DFT results

formula; space group; case; method; remark; result; measured
KAuBr6; P-1; Cs substituting for K, 1 in 4; evGW@r2SCAN; -; "theoretical max. energy gap near E_F 3.942 eV; theoretical HOMO-LUMO gap 3.942 eV"; -
karrooite (MgTi2O5); -; -; HSE12; -; "theoretical max. energy gap near E_F 5.096 eV; theoretical HOMO-LUMO gap 5.096 eV"; band gap = 3.6 eV (298 K)
CsYIn2Cl6; R3; neutral In vacancy (site 1 of 2), 30-atom cell; hybrid DFT (HSE06); -; "theoretical max. energy gap near E_F 2.930 eV; theoretical HOMO-LUMO gap 0.703 eV; total magnetic moment per cell 1 Bohr magnetons; highest spin moment of any atom 0.435 Bohr magnetons"; -
Mg2MnCl6; -; neutral point defect V_Cl (next to 1 Mg and 2 Mn) in a sheet, periodic cell with 27 atoms; hybrid DFT (HSE06); -; "theoretical max. energy gap near E_F 2.691 eV; theoretical HOMO-LUMO gap 1.988 eV; total magnetic moment per cell 14 Bohr magnetons; highest spin moment of any atom 4.624 Bohr magnetons"; -
monoclinic Mg2Ge2PAs3; C2; point defect Si_Ge, 1-in-8 replacement; SCAN+rVV10; -; "theoretical max. energy gap near E_F 1.398 eV; theoretical HOMO-LUMO gap 1.398 eV"; -
wolframite-type MgWO4; P2/c; -; hybrid DFT (HSE06); -; "theoretical max. energy gap near E_F 4.846 eV; theoretical HOMO-LUMO gap 4.846 eV"; band gap = 4.95 eV (77 K, excitation threshold of thermally stimulated luminescence)
trigonal GeBi2Sb2Te7; P-3m1; -; rVV10; -; "theoretical max. energy gap near E_F 0.267 eV; theoretical HOMO-LUMO gap 0.267 eV"; -
triclinic TiVO4; P-1; point defect S_O (site 3 of 4), 1-in-24 replacement; DFT (r2SCAN); -; "theoretical max. energy gap near E_F 0.881 eV; theoretical HOMO-LUMO gap 0.641 eV"; -
orthorhombic ordered Hf0.5Ti0.5O2; Pnc2; neutral point defect V_Ti, periodic cell with 24 atoms; hybrid DFT (HSE06); -; "theoretical max. energy gap near E_F 1.918 eV; theoretical HOMO-LUMO gap 1.918 eV; total magnetic moment per cell 4 Bohr magnetons; highest spin moment of any atom 0.803 Bohr magnetons"; Hf0.5Ti0.5O2 (orthorhombic, Pbcn): optical gap = 3.42 eV (nanostructure, nanocrystalline sputtered film, allowed indirect transition, optical transmission)
tetragonal Rb4HfTe4; I-42m; point defect P_Te, 1-in-16 replacement; DSH; doubtful; theoretical max. energy gap near E_F 2.198 eV; -
trigonal K3Ta2BiO9; P-3m1; point defect W_Ta, 1-in-4 replacement; DD-RSH-CAM; doubtful; theoretical max. energy gap near E_F 1.300 eV; -
orthorhombic RbAu2AsS4; I222; -; DFT (r2SCAN); -; "theoretical max. energy gap near E_F 1.512 eV; theoretical HOMO-LUMO gap 1.512 eV"; -
orthorhombic Al2SnO5; Cmcm; point defect Ga_Sn, 1-in-6 replacement; rMS-RPBEl; -; "theoretical max. energy gap near E_F 3.607 eV; theoretical HOMO-LUMO gap 0.000 eV"; -
rhombohedral La2SnI2; R-3m; point defect Sr_La, 1-in-14 replacement; optPBE-vdW; -; "theoretical max. energy gap near E_F 0.313 eV; theoretical HOMO-LUMO gap 0.000 eV"; -
tetragonal Cs2NaErF6; I4/mmm; -; hybrid DFT (HSE06); "not the ground state; doubtful: the cell isn't fully relaxed"; "theoretical max. energy gap near E_F 7.497 eV; theoretical HOMO-LUMO gap 7.497 eV; highest spin moment of any atom 2.961 Bohr magnetons"; -
cubic Hg3S2F2; I2_13; neutral point defect V_Hg, periodic cell with 28 atoms; HISS; doubtful: the cell, or its vacuum, may be too small for this result; "theoretical max. energy gap near E_F 3.627 eV; theoretical HOMO-LUMO gap 3.627 eV"; -
Ni2SiO4 spinel; -; point defect Cd_Ni, 1-in-8 replacement; DFT (r2SCAN); -; "theoretical max. energy gap near E_F 2.285 eV; theoretical HOMO-LUMO gap 2.285 eV"; -
GeSi4; I-4m2; -; hybrid DFT (HSE06); -; "theoretical max. energy gap near E_F 1.165 eV; theoretical HOMO-LUMO gap 1.165 eV"; Si0.8Ge0.2 (alloy, amorphous): optical gap = 1.62 eV (film, hydrogenated (a-Si1-xGex:H), glow discharge)
monoclinic HfWO5; Pm; -; DD-RSH-CAM; -; "theoretical max. energy gap near E_F 3.281 eV; theoretical HOMO-LUMO gap 3.281 eV"; -
VTe2H; R3m; Nb substituting for V, 1 in 13; r2SCAN+D3(BJ); -; "theoretical max. energy gap near E_F 0.856 eV; theoretical HOMO-LUMO gap 0.856 eV"; -
delta-SrSiO3; -; point defect Sn_Si (site 3 of 3), 1-in-6 replacement; AM05+U; -; "theoretical max. energy gap near E_F 3.293 eV; theoretical HOMO-LUMO gap 3.293 eV"; -
rhombohedral ZrSHCl; R3m; neutral point defect V_S, periodic cell with 28 atoms; rev-vdW-DF2; -; "theoretical max. energy gap near E_F 1.299 eV; theoretical HOMO-LUMO gap 0.545 eV"; -
spinel Ni2GeO4; -; -; DD-RSH-CAM; -; "theoretical max. energy gap near E_F 4.588 eV; theoretical HOMO-LUMO gap 4.588 eV; highest spin moment of any atom 1.836 Bohr magnetons"; ordered moment = 2.2 μB (spinel, for Ni, neutron diffraction)
triclinic CaCrP2O7; P-1; -; DSH; not the ground state; "theoretical max. energy gap near E_F 6.792 eV; theoretical HOMO-LUMO gap 6.792 eV; highest spin moment of any atom 3.385 Bohr magnetons"; -
rhombohedral ordered In0.5Al0.5N; R3m; neutral point defect V_N (next to 4 In), periodic cell with 32 atoms; DFT (LDA); -; "theoretical max. energy gap near E_F 0.929 eV; theoretical HOMO-LUMO gap 0.000 eV"; In0.5Al0.5N (alloy, wurtzite, P63mc): optical gap = 2.56 eV (film, sputtered on sapphire, degenerate n-type 10^20-10^21 cm-3, Burstein-Moss shifted)
monoclinic AlIn8As9; Cm; intermediate pair; HISS; -; "theoretical max. energy gap near E_F 0.974 eV; theoretical HOMO-LUMO gap 0.974 eV"; -
antiferroelectric PbZrO3; -; point defect P_O (site 5 of 5), 1-in-24 replacement; hybrid DFT (HSE06); -; "theoretical max. energy gap near E_F 1.076 eV; theoretical HOMO-LUMO gap 0.947 eV; total magnetic moment per cell 1 Bohr magnetons; highest spin moment of any atom 0.475 Bohr magnetons"; -
trigonal TlHgInCl6; P312; -; sX-LDA; -; "theoretical max. energy gap near E_F 3.748 eV; theoretical HOMO-LUMO gap 3.748 eV"; -
monoclinic In2STe2; Cm; neutral point defect V_S, periodic cell with 35 atoms; hybrid DFT (HSE06); -; "theoretical max. energy gap near E_F 2.018 eV; theoretical HOMO-LUMO gap 2.018 eV"; -
monoclinic YCuTe2; P2/m; -; hybrid DFT (HSE06); -; "theoretical max. energy gap near E_F 0.873 eV; theoretical HOMO-LUMO gap 0.873 eV"; YCuTe2 (low-temperature trigonal, P-3m1): band gap = 0.6 eV (ceramic)
high-pressure clinoenstatite (MgSiO3); C2/c; Ga substituting for Mg (site 1 of 2), 1 in 12; DFT (LDA); -; "theoretical max. energy gap near E_F 3.406 eV; theoretical HOMO-LUMO gap 0.022 eV"; undoped MgSiO3 (enstatite, Pbca): band gap = 8.8 eV (300 K, normal-incidence specular reflectance)
rhombohedral CdZn3S2Se2; R3m; point defect In_Zn (next to 4 S), 1-in-12 replacement; hybrid DFT (HSE06); -; "theoretical max. energy gap near E_F 1.743 eV; theoretical HOMO-LUMO gap 0.000 eV"; -